Simulation summary

DFT-PBEsol gives Al2NiCo2Ru (P3m1) (at 2.5 GPa) a V/N of 11.5 Å3/atom.
MACE-MPA-0 (machine-learned potential) predicts that NbS2 (I41/a) (remark: doubtful: it relaxed to a cell whose proportions differ from the given one's by over 8%) has a V/N of 20.5 Å3/atom.
DFT-PBEsol predicts that VTiN2 (R-3m) (ε_[11-20] = -2.4%, uniaxial) has a V/N of 8.8 Å3/atom.
WC predicts that Al2NP (Pmn2_1) has a V/N of 14.6 Å3/atom.
hybrid DFT (HSE06) predicts that Zn4CdMgSe6 (P3m1) (ε_[1-100] = -2.25%, uniaxial) has a V/N of 24.4 Å3/atom.
DFT (r2SCAN) predicts that wolframite-type WZnO4 (ε_[001] = -1%, uniaxial) has a V/N of 11.0 Å3/atom. Experiment gives unstrained WZnO4 (P2/c) a volume of 11.03 Å³/atom (diffraction).
DFT (LDA) predicts that In4SnTe7 (P-3m1) has a V/N of 29.6 Å3/atom.
PET-OMat-S (machine-learned potential) predicts that Ni5Co4Mo3 (P4/mmm) (ε_[110] = -1.5%, uniaxial) has a V/N of 11.7 Å3/atom.
DFT (r2SCAN) predicts that Al3Ir2Mn (P4/mmm) (-1.2% equibiaxial strain in (110)) (remark: doubtful) has a V/N of 13.3 Å3/atom.
r2SCAN+D3(BJ) predicts that Kr (P6_3/mmc) (at 1.5 GPa) has a V/N of 37.2 Å3/atom.
DFT-PBEsol gives Ir7W (Fm-3m) a V/N of 14.2 Å3/atom.
MACE-MPA-0 (machine-learned potential) predicts that ZrLi2Rb2S4 (P1) has a V/N of 28.5 Å3/atom.